DFT results

Cd3Hg2STe4 (R3m) | HISS | volume: 32.7 Å³ per atom
rhombohedral B2 O6 Si1 Zn1 (R-3) | CHGNet 0.3.0 (machine-learned potential) | volume: 8.5 Å³ per atom
trigonal Pd3 Pt2 Si4 (P3m1) | PET-OMat-S (machine-learned potential) | volume: 16.4 Å³ per atom
CrFeIr2 (Pmmm), +2% biaxial strain in the (001) plane | LDA | volume: 12.7 Å³ per atom
orthorhombic Cs2 S2 Se1 (Cmc21), -3% uniaxial strain along [001] | r2SCAN | volume: 35.2 Å³ per atom
rhombohedral Ga3 Mg1 Ni4 (R-3m) | PBEsol | volume: 12.3 Å³ per atom
orthorhombic Pb4 S1 Se4 Sr1 (Immm) | r2SCAN | volume: 29.2 Å³ per atom
K4OBr2 (I4/mmm), +1% uniaxial strain along [110] | PBEsol | volume: 30.9 Å³ per atom [expt.: unstrained K4OBr2 (I4/mmm): volume 31.25 Å³/atom (diffraction)]
cubic Al1 Cu4 (P213), +2% biaxial strain in the (110) plane | PET-OMAD-S (machine-learned potential) | volume: 12.4 Å³ per atom
rhombohedral F6 Hg1 Ir1 (R-3) | LDA | volume: 12.2 Å³ per atom
monoclinic C1 Ge1 Si3 (C2/m) | MACE-MPA-0 (machine-learned potential) | volume: 16.5 Å³ per atom
trigonal ordered Ga0.5Al0.5P (P3m1), +1% biaxial strain in the (0001) plane | PBEsol | volume: 20.6 Å³ per atom
trigonal Br2 Cl4 Zr3 (P3m1) | rev-vdW-DF2 | volume: 23.1 Å³ per atom
orthorhombic Cs1 Ga1 Hg2 Te4 (I222) | PBEsol | volume: 37.2 Å³ per atom
orthorhombic Ba1 O5 Rh1 Sr2 (Immm) | PET-MAD-S 1.6 (machine-learned potential) | volume: 15.1 Å³ per atom
ScNiO3 (Pnma), spins alternating (010) planes | r2SCAN | volume: 9.6 Å³ per atom